First-principles data

ordered GaP0.25As0.75 [P-43m, No. 215] by DFT (PBEsol) -> ΔE_f -0.3 eV/atom
AlNbO4 [P-421m, No. 113] by DFT (PBEsol) -> ρ_calc 4.826 g/cm3, average distance from each atom to its closest neighbor 1.885 Å, unit-cell edge length a 4.702 Å, cell parameter along the c axis 5.723 Å, average distance from the Nb site to its 6 nearest neighbors 1.972 Å
1T-NiTe2 by rev-vdW-DF2 (remark: without LO-TO splitting) -> highest-frequency Γ mode without LO–TO splitting 214 cm^-1
InGa2N3 [Imm2, No. 44] by rev-vdW-DF2 -> ΔE_f -0.4 eV/atom
BaSrGe2O6 [P4/mmm] by DFT (LDA) -> theoretical bandgap energy 0.0 eV
A-type La2O3, uniaxial strain ε = -0.75% along [1-100] by DFT (PBEsol) -> volume per atom 16 Å3/atom; vs measured: unstrained La2O3 (Ia-3): volume = 18.62 Å³/atom (diffraction)
CaSnZn2O4 [C2/m, No. 12] by SevenNet-l3i5 (machine-learned potential) -> volume per atom 13 Å3/atom
Sr2PbO4 [Pbam], +0.75% uniaxial strain along [100] by PET-OMat-S (machine-learned potential) -> elastic strain energy 0.399 meV/atom, uniaxial stress (tension positive) 1.022 GPa
Sr2RuSnO6 [I4/m, No. 87], +0.5% biaxial strain parallel to (100) by DFT (PBE) (remark: not the ground state) -> net magnetic moment μ 0.2 μ_B/atom
AuCu5I6 [P3m1, No. 156] by DFT (PBEsol) -> electron effective mass m* 0.13 m_e
rhombohedral MoS2 by PBE+D3(BJ) -> volume per atom 17 Å3/atom; vs measured: volume = 17.68 Å³/atom (diffraction)
Zn2CdHgTe4 [Cm, No. 8] by DFT (PBE) -> electron effective mass m* 0.05 m_e